Comparing methods with experiment: band gap

olivine NaMnPO4 (Pnma)
- measured: 5.18 eV (powder, UV-vis absorption)
- calculated, HSE06 hybrid DFT: 4.86 eV

AgNbO(SeO3)2 (Cmcm)
- measured: 3.12 eV (powder, 295 K, diffuse reflectance)
- calculated, HSE06+D3: 3.09 eV
- calculated, r2SCAN meta-GGA: 1.75 eV
- calculated, vdW-DF-cx: 1.21 eV
- calculated, B3LYP: 3.12 eV
- calculated, r2SCAN+rVV10: 1.78 eV
- calculated, LDA+U: 1.04 eV
- calculated, HSE06 hybrid DFT: 2.78 eV
- calculated, DFT-LDA: 1.51 eV

IrP2 (P21/c)
- measured: 1.0 eV (optical gap, arsenopyrite, powder, 295 K, approximate, diffuse reflectance)
- measured: 1.1 eV (optical gap, arsenopyrite, single crystal, 295 K, contains 0.24 wt% Sn and 0.006 wt% Cu, optical absorption)
- calculated, DFT (PBEsol): 0.73 eV
- calculated, GW (G0W0@r2SCAN): 1.18 eV
- calculated, r2SCAN+SOC: 0.70 eV
- calculated, HSE06 hybrid DFT: 1.20 eV
- calculated, DFT (PBE): 0.74 eV
- calculated, r2SCAN meta-GGA: 0.74 eV
- calculated, WC: 0.62 eV
- calculated, DFT-LDA: 0.72 eV

beta-CdP2 (P43212)
- measured: 2.02 eV (single crystal, 293 K)
- measured: 2.06 eV (single crystal, 300 K)
- calculated, HSE12+SOC: 2.38 eV
- calculated, DFT (PBEsol): 1.37 eV
- calculated, DFT-LDA: 1.34 eV
- calculated, DFT (PBE): 1.47 eV
- calculated, PBE0: 2.81 eV
- calculated, revPBE+D3: 1.47 eV
- calculated, PBE+D3: 1.44 eV
- calculated, an optimally tuned hybrid with spin-orbit coupling: 2.20 eV

monoclinic FeNbO4 (P2/c)
- measured: 2.04 eV (optical gap, monoclinic, powder, diffuse reflectance)
- calculated, r2SCAN+rVV10: 1.93 eV
- calculated, GW (G0W0@r2SCAN): 2.96 eV
- calculated, DFT (PBE): 0.88 eV
- calculated, r2SCAN+U: 2.59 eV
- calculated, LDA+U: 1.62 eV
- calculated, mBJ: 1.90 eV
- calculated, r2SCAN meta-GGA: 1.75 eV
- calculated, HSE06 hybrid DFT: 3.57 eV

LuRu3B2 (P6/mmm)
- measured: 0 eV (a metal, no gap)
- calculated, optB88-vdW: 0.00 eV
- calculated, DFT-LDA: 0.00 eV
- calculated, HSE06 hybrid DFT: 0.00 eV
- calculated, GAM: 0.00 eV
- calculated, r2SCAN meta-GGA: 0.00 eV
- calculated, PBEsol+DMFT: 0.00 eV
- calculated, DFT (PBE): 0.00 eV
- calculated, DFT (PBEsol): 0.00 eV

Cu3AsS4 (Pmn21)
- measured: 1.24 eV
- measured: 1.3 eV (enargite)
- measured: 1.28 eV (powder, diffuse reflectance absorption edge)
- calculated, WC: 0.00 eV
- calculated, HSE06 hybrid DFT: 0.95 eV
- calculated, DFT (PBEsol): 0.00 eV
- calculated, DFT (PBE): 0.00 eV
- calculated, PBEsol0: 1.71 eV
- calculated, vdW-DF3-opt2: 0.00 eV
- calculated, DFT-LDA: 0.00 eV
- calculated, r2SCAN meta-GGA: 0.16 eV

LaRuSn3 (Pm-3n)
- measured: 0 eV (Pr3Rh4Sn13 type, a metal, no gap)
- calculated, r2SCAN meta-GGA: 0.00 eV